Simulation summary

DFT-r2SCAN gives MoYRa$_{2}$O$_{6}$ (Fm$\bar{3}$m) a ΔE$_{f}$ of -3.00 eV per atom.

DFT-PBEsol gives the ZnSrOTe(100) surface (Cmc2$_{1}$) (8.5 Å film) a CBM depth below vacuum of 2.67 eV.

GAM predicts that ordered In$_{0.75}$Ga$_{0.25}$Se (Pm$\bar{3}$m) has a bulk modulus B$_{0}$ of 36 GPa.

DFT-PBEsol gives a $\mathrm{Zr_{Nb}}$ center in fergusonite gadolinium orthoniobate (1 in 4) a lattice constant a of 7.092 Å, a lattice constant b of 10.98 Å, a lattice parameter c of 5.118 Å, an average bond length at the dopant site (4 nearest neighbors) of 2.014 Å and a ΔV/V (per-atom volumes) of 0.514 %.

DFT-r2SCAN predicts that the Pd$_{4}$RuTi$_{3}$(110) surface (P4/mmm) (9.0 Å film) has a workfunction of 4.46 eV.

DFT (LDA) predicts that the In$_{2}$ScYN$_{4}$(110) surface (P4mm) (4.7 Å film) has an ionization energy of 4.18 eV.

vdW-DF3-opt1 gives a $\mathrm{Ta_{Y}}$ center (16-fold site) in Zn$_{2}$Cu$_{7}$Y$_{3}$ (C2/m) (1 in 9) (remark: doubtful: it includes the strain energy of another functional's geometry) a ΔE$_{sub}$ of 1.76 eV.

r2SCAN+D3(BJ) gives ScAlSe₃ (Cmc2₁) a m$_{h}$* (harmonic average over directions) of 0.620 mₑ.

DFT-HSE06 predicts that CoTa$_{3}$ (Pm$\bar{3}$n) has a DOS within ~0.4 eV of E$_{F}$ of 0.464 states/eV per atom.

SevenNet-0 (machine-learned potential) predicts that a $\mathrm{Ge_{Se}}$ center in stannite copper cadmium tin selenide (1 in 16) has a ΔE$_{sub}$ of 1.48 eV.

DFT-r2SCAN predicts that the NiSrGe$_{3}$(100) surface (I4mm) (6.5 Å film) (remark: doubtful) has a DOS within ~0.2 eV of E$_{F}$ of 0.458 states/eV per atom.

DFT-PBEsol gives a neutral $\mathrm{v_{Li}}$ center in ThLi$_{2}$Cs$_{2}$Se$_{4}$ (C2/m) (27-atom cell, from the pure elements) a defect formation enthalpy ΔH$_{f}$ of 3.25 eV.

DFT-r2SCAN gives a neutral H interstitial in Cd3Hg3Se2Te4 (P1) (24-atom cell, from the pure elements) a defect formation enthalpy ΔH$_{f}$ of 1.16 eV.

DFT-PBEsol predicts that AgCs$_{5}$Br$_{4}$ (I4/mmm) has an elastic stiffness coefficient c$_{13}$ of 3.22 GPa, an elastic stiffness coefficient c$_{33}$ of 26.85 GPa, an elastic stiffness coefficient c$_{44}$ of 2.72 GPa, an isotropic Poisson ratio (VRH) of 0.301, a polycrystalline longitudinal sound velocity of 2.165 km/s and a transverse sound velocity v$_{t}$ of the polycrystalline aggregate of 1.155 km/s.

HSEsol+SOC predicts that the ordered Ta$_{0.5}$Nb$_{0.5}$W(110) surface (P4/mmm) (9.1 Å film) has a theoretical energy gap of 0.00 eV.

DFT-HSE06 predicts that Sn substituting for Mg in Ba2MgRuO6 (Fm-3m) (1 in 4) (remark: not the ground state) has a M$_{tot}$ per cell of 10 μ_B and a maximum local spin moment of 1.748 μ_B.

r2SCAN+SOC predicts that the InPt$_{2}$SrSb(010) surface (P2$_{1}$/m) (9.0 Å film) has a γ$_{surf}$ of 0.82 J m-2.

DFT (LDA) gives S substituting for P (site 2 of 2) in In5P4Sb (I-4m2) (12.5% S) a theoretical energy separation between the highest filled and lowest empty states of 0.000 eV.

r2SCAN+SOC predicts that Al$_{3}$CuY$_{3}$Si$_{2}$ (P$\bar{6}$2m) has a ΔE$_{f}$ of -0.70 eV per atom.

r2SCAN+rVV10 predicts that the AgNi$_{2}$Zr$_{2}$(100) surface (P4/mbm) (10.5 Å film) (remark: doubtful: the average over energy may be far from the value at the Fermi level itself, and can even change the other way) has a DOS within ~0.2 eV of E$_{F}$ of 0.695 states/eV per atom.

DFT-PBEsol gives SnTi$_{4}$C$_{2}$Se (P$\bar{6}$m2) (remark: without LO-TO splitting) a highest optical phonon frequency at Γ of 617 cm^-1.

DFT-r2SCAN predicts that Nb substituting for Mo (site 2 of 2) in Ba3MoO6 (R-3) (1 in 4) has a lattice constant a of 10.35 Å, a lattice parameter c of 12.00 Å, an average bond length at the dopant site (6 nearest neighbors) of 2.017 Å and a ΔV/V (per-atom volumes) of 0.872 %.

SG4 predicts that the (110) surface of SrNi4P2 (Cmmm) (14.9 Å film) has a workfunction of 4.37 eV.

DFT-PBEsol predicts that a neutral Ca-on-Sb antisite (5-fold site) in Ca2MgPd4Sb3 (P-4m2) (30-atom cell, from the pure elements) has a defect formation enthalpy ΔH$_{f}$ of 1.20 eV.

DFT-r2SCAN predicts that the ordered YSc$_{1.5}$Ga$_{0.5}$N$_{3}$(100) surface (C2/m) (6.9 Å film) has an ionization energy of 3.02 eV.

DFT-PBEsol gives the (10-11) surface of Ba2SH2 (P-3m1) (10.2 Å film) a theoretical energy gap of 2.05 eV.

DFT-PBEsol predicts that the SnCoY(100) surface (Pnma) (10.8 Å film) has a γ$_{surf}$ of 1.52 J m-2.

DFT-PBEsol gives Ni$_{4}$Pt$_{3}$Co (P4/mmm) an elastic stiffness coefficient c$_{13}$ of 202.0 GPa, an elastic stiffness coefficient c$_{33}$ of 300.5 GPa, an elastic stiffness coefficient c$_{44}$ of 140.4 GPa, a maximum local spin moment of 1.853 μ_B and an isotropic Poisson ratio (VRH) of 0.315.

r2SCAN+SOC gives a $\mathrm{Sb_{Sn}}$ center (next to 11 Ag and 1 Sn) in Sn$_{3}$Ag$_{8}$ (C2/m) (1 in 9) (remark: doubtful: it includes the strain energy of another functional's geometry) a ΔE$_{sub}$ of 0.12 eV.

rVV10 gives a sheet of MoSSe (Pmmn) (1 layer) a cleavage energy of 0.45 J m-2.

r2SCAN+D3(BJ) gives the Pd$_{2}$RhV$_{2}$(001) surface (I4/mmm) (9.4 Å film) a DOS within ~0.2 eV of E$_{F}$ of 0.678 states/eV per atom.

DFT-r2SCAN predicts that monoclinic lanthanum orthotantalate has a lattice constant a of 7.675 Å, a lattice constant b of 5.576 Å, a lattice parameter c of 7.818 Å and a β (conventional cell) of 101.3 degrees. When it is measured, a = 7.701, b = 5.561 Å (monoclinic P21/c, ceramic, powder XRD, on the paper's own axes).